First-principles data

TiSnO4 (I-4m2) by PBE → density 4.896 g/cm³, mean distance to the nearest neighbour 2.002 Å, mean distance from Sn to its 6 nearest neighbours 2.068 Å, mean distance from Ti to its 6 nearest neighbours 1.996 Å
boron nitride (P-6m2, no. 187) by PW91 → calculated smallest direct gap 4.431 eV; vs experiment: BN (hexagonal (layered), P63/mmc): smallest direct gap = 6.42 eV (film, 300 K, photocurrent excitation spectroscopy)
GaIn₃Se₈Tl₄ (P-42m, no. 111) by PBEsol → calculated band gap 0.4 eV
C₃GeSi₄ (P-43m, no. 215), neutral antisite Si on the Ge sublattice (SiGe), 32-atom cell, from the pure elements by PBE → formation energy -0.4 eV
CdP₂S₆Zn (C2, no. 5), neutral P vacancy (VP), 30-atom cell, from the pure elements by MACE-MPA-0+D3(BJ) (machine-learned potential) → formation energy 2.0 eV
rutile CrO2 (P42/mnm), Sc substituting for Cr, 1 in 8 by SCAN → density of states within about 0.4 eV of the Fermi level 0.298 states/eV per atom, spin polarisation near the Fermi level 99.90 %, net spin moment of the cell 13 μB, largest spin moment on one atom 2.268 μB
Cd₂HgSeTe₂ (Imm2, no. 44) by r2SCAN → volume 33 Å³/atom
diantimony trisulfide (C2/m, no. 12), substitutional Ge on the Sb site (GeSb) (3-fold site), 1 in 12 by rev-vdW-DF2 → substitution energy 0.4 eV
3R-TaS2 (R3m) by MS2 (remark: doubtful: it includes the strain energy of another functional's geometry) → formation energy -1.1 eV/atom; vs experiment: TaS2 (phase not stated): formation enthalpy = -354 kJ/mol (298.15 K)
Si₁₃Sn (R3, no. 146), neutral Si vacancy (VSi) (site 1 of 5), 42-atom cell by PBEsol (remark: doubtful) → net spin moment of the cell 0.209 μB, largest spin moment on one atom 0.011 μB
CGeSi₂ (Pmn2₁, no. 31), substitutional P on the C site (PC), 12.5% P by PBE → density of states within about 0.4 eV of the Fermi level 0.106 states/eV per atom
TiSiO4 (Cmmm), F substituting for O (next to 1 Si and 2 Ti), 25% F by rSCAN (remark: doubtful) → net spin moment of the cell 0.400 μB, largest spin moment on one atom 0.293 μB
Co₂CuTa (P3m1, no. 156) by EAM (force field) → volume 13 Å³/atom
Ge₃PbSSe₂Te, 2D form by PBE → mean distance to the nearest neighbour 2.590 Å, height between the outermost atoms 2.806 Å, lattice constant a 4.066 Å, lattice constant b 9.016 Å, mean distance from Pb to its 5 nearest neighbours 3.067 Å, mean distance from Ge to its 5 nearest neighbours 2.940 Å
Al₂CS(11-20) (R3m, no. 160), 5.1 Å film by PET-MAD-S 1.6 (machine-learned potential) → surface energy 1.4 J/m2
CHf₂O (R-3m, no. 166) by LDA → density of states within about 0.4 eV of the Fermi level 0.267 states/eV per atom
carbon dioxide, slab model of the (0001) surface, about 8 Å thick by PW91 → ionization energy 9.3 eV
Ge₁₁Si₄Sn (Pm, no. 6) by PBEsol → volume 23 Å³/atom
InGaSe2 (P-3m1), sheet, 3 layers by HSE03 (remark: doubtful) → ionization energy 5.9 eV
Sc3InAl2N6 (P4mm), neutral N interstitial, 48-atom cell by LDA (remark: doubtful) → net spin moment of the cell 0.004 μB, largest spin moment on one atom 0.000 μB
MoSeTe (P3m1), sheet, 1 layer by PW91 (remark: doubtful) → electron affinity 4.1 eV
Be₂CdSeTe₃Zn(0 1 0) (Cm, no. 8), 6.2 Å film by LDA → calculated band gap 1.9 eV
Bi2O2Se (I4/mmm), Sb substituting for Se, 1 in 5 by PBE0 (remark: doubtful) → net spin moment of the cell 0.000 μB, largest spin moment on one atom 0.000 μB
N₃Sc₂Y (P-3m1, no. 164), substitutional C on the N site (CN) (next to 3 Sc and 3 Y), 1 in 12 by PBEsol → lattice constant a 3.265 Å, lattice constant c 8.006 Å, mean distance from the doped site to its 6 nearest neighbours 2.346 Å, change in volume per atom 0.935 %
BrCY (C2/m, no. 12), neutral C self-interstitial (Cᵢ), 24-atom cell by vdW-DF-cx → density of states within about 0.4 eV of the Fermi level 0.148 states/eV per atom
AuCuFe₂Ni₂ (Pm, no. 6), neutral antisite Cu on the Ni sublattice (CuNi) (next to 2 Au, 1 Cu, 3 Fe and 6 Ni), 36-atom cell by PBE → mean outward shift of the defect site's first shell of neighbours 0.016 Å, largest shift of a host atom 0.027 Å
Al (Fm-3m), (001) surface, 10.0 Å film by MACE-MPA-0 (machine-learned potential) → surface energy 1.0 J/m2; vs experiment: Al (Fm-3m): mean surface energy = 1.1 J/m² (300 K, approximate)
Ag₂GaInTe₄ (I-4, no. 82) by PBE+D3(BJ) → energy of mixing from AgInTe2 and AgGaTe2 in the I-42d structure 1.344 meV/atom
chalcopyrite AgAlSe2 (I-42d), (110) surface, 10.7 Å film by HSE06 → ionization energy 6.5 eV
half-Heusler AuMgSn (F-43m, no. 216) by PBEsol → density of states within about 0.4 eV of the Fermi level 0.321 states/eV per atom
alpha-lithium aluminium oxide, substitutional Pb on the Al site (PbAl), under +1% of biaxial strain in the (0001) plane ({111} on the underlying cubic axes), 1 in 13 by HSE06@PBE (remark: doubtful) → calculated widest gap near the Fermi level 3.318 eV
HfO₈Ti₂Zr (P-1, no. 2) by SevenNet-l3i5+D3(BJ) (machine-learned potential) → formation energy -3.2 eV/atom